Simulation summary

We ran HSE06+D3(BJ) on monoclinic V$_4$I$_3$Br$_5$ (Cm, No. 8) (remark: not the ground state) and found that its net magnetization is 1.00 μ_B/atom.
As measured, CoMn2Ge (F-43m) has a saturation moment per atom of 0.7475 μB (polycrystal, 5 K, SQUID). We ran DFT (LDA) on cubic CoMn$_2$Ge (F$\bar{4}$3m, No. 216) and found that its net magnetization is 0.75 μ_B/atom.
When trigonal Al$_2$Fe$_7$ (P$\bar{3}$m1, No. 164) (+1.2% (0001) biaxial strain) is calculated with optB88-vdW, the net magnetization is 1.67 μ_B/atom.
When tetragonal Ru$_2$VZr (P4/mmm, No. 123) is calculated with PBEsol+SOC, the net magnetization is 0.16 μ_B/atom.
When tetragonal NiRh$_2$Sb (I4/mmm, No. 139) is calculated with WC, the net magnetization is 0.09 μ_B/atom.
We ran DFT-HSE06 on tetragonal PdNiPt$_4$Fe$_6$ (I4/mmm, No. 139) and found that its net magnetization is 1.87 μ_B/atom.
When tetragonal MnCoCaGe$_2$ (I$\bar{4}$m2, No. 119) is calculated with DFT-PBEsol, the net magnetization is 0.47 μ_B/atom.
We ran DFT-HSE06 on orthorhombic AlFeRe$_2$ (Pmmm, No. 47) and found that its net magnetization is 0.70 μ_B/atom.
When tetragonal RhCo$_4$ (I4/m, No. 87) (-1% (001) biaxial strain) is calculated with DFT-r2SCAN, the net magnetization is 1.71 μ_B/atom.
Experimentally, unstrained Ni3Al (L12, Pm-3m) has a saturation moment per atom of 0.0575 μB. We ran HISS on L12 trinickel aluminide (+3.6% (110) biaxial strain) and found that its net magnetization is 0.32 μ_B/atom.
We ran r2SCANh on triclinic FeInF$_6$ (P$\bar{1}$, No. 2) and found that its net magnetization is 0.00 μ_B/atom.
We ran DFT-PBEsol on cubic CoAgP (F$\bar{4}$3m, No. 216) and found that its net magnetization is 0.06 μ_B/atom.
We ran DFT-PBEsol on tetragonal Cu$_4$Ti$_3$ (I4/mmm, No. 139) (+1% (001) biaxial strain) and found that its net magnetization is 0.04 μ_B/atom.
As measured, unstrained NbCo2Al (L2_1, Fm-3m) has a saturation moment per atom of 0.338 μB. When Heusler NbCo2Al (Fm-3m) (+4.5% shear strain between [001] and [110]) is calculated with WC, the net magnetization is 0.50 μ_B/atom.
We ran HSE06+D3(BJ) on orthorhombic PdNO$_2$Cl$_6$ (Cmmm, No. 65) (external pressure of 1.5 GPa) and found that its net magnetization is 0.10 μ_B/atom.
When trigonal Pt$_2$TiSe$_4$Te$_2$ (P$\bar{3}$m1, No. 164) (ε_[11$\bar{2}$0] = +1%, uniaxial) is calculated with DFT (LDA), the net magnetization is 0.00 μ_B/atom.
We ran SCAN+rVV10 on orthorhombic Ga$_3$Ni$_3$Ru$_2$FeMn$_3$ (Imm2, No. 44) and found that its net magnetization is 1.03 μ_B/atom.
As measured, unstrained Ni0.5Pt0.5 (alloy, Fm-3m) has a saturation moment per atom of 0.22 μB (average moment per atom). When rhombohedral PtNi (R$\bar{3}$m, No. 166) (+2.25% biaxial strain in (10$\bar{1}$0), no Poisson relaxation) is calculated with DFT-PBEsol, the net magnetization is 0.49 μ_B/atom.
When spinel V$_2$MgO$_4$ (+1.6% uniaxial deformation along [001], cell otherwise fixed) is calculated with MS-B86bl (remark: not the ground state), the net magnetization is 0.57 μ_B/atom.
When tetragonal Ga$_3$Co$_4$Ge (P4/mmm, No. 123) (ε_[110] = +1%, uniaxial) is calculated with DFT-HSE06, the net magnetization is 0.43 μ_B/atom.
We ran DFT-PBEsol on hexagonal Ni$_5$Fe (P$\bar{6}$m2, No. 187) and found that its net magnetization is 0.93 μ_B/atom.
We ran DFT-PBEsol on Cs2MoCl4Br2 (I4/mmm) and found that its net magnetization is 0.22 μ_B/atom.
When RbCrS2 (R3m) (+1% biaxial strain in the (10-10) plane) is calculated with DFT-r2SCAN, the net magnetization is 0.75 μ_B/atom.
When EuPdZnAl2 (Fmm2) is calculated with DFT-HSE06, the net magnetization is 1.44 μ_B/atom.
When rhombohedral VBaO$_2$ (R$\bar{3}$m, No. 166) is calculated with PBEsol+SOC (remark: not the ground state), the net magnetization is 0.63 μ_B/atom.
When PtNO2F6 (Cmmm) (at 6 GPa) is calculated with rVV10, the net magnetization is 0.10 μ_B/atom.
Experiment gives unstrained Co0.25Pt0.75 (Pm-3m) a saturation moment per atom of 0.61 μB. When L12 Pt$_3$Co (-3% (001) biaxial strain) is calculated with DFT-r2SCAN, the net magnetization is 0.75 μ_B/atom.
When monoclinic Ni$_2$CoPt$_6$Cd$_3$ (C2/m, No. 12) is calculated with DFT-HSE06, the net magnetization is 0.45 μ_B/atom.
When cubic Zn$_4$Mo (Im$\bar{3}$m, No. 229) is calculated with TM, the net magnetization is 0.35 μ_B/atom.
When orthorhombic In$_9$Mo$_2$Nb (Fmmm, No. 69) is calculated with WC, the net magnetization is 0.13 μ_B/atom.
When trigonal BiMnSbO$_6$ (P312, No. 149) is calculated with SCAN, the net magnetization is 0.56 μ_B/atom.
We ran DFT-PBEsol on Sr2CrNbO6 (C2/m) (at 2 GPa) (remark: not the ground state) and found that its net magnetization is 0.30 μ_B/atom.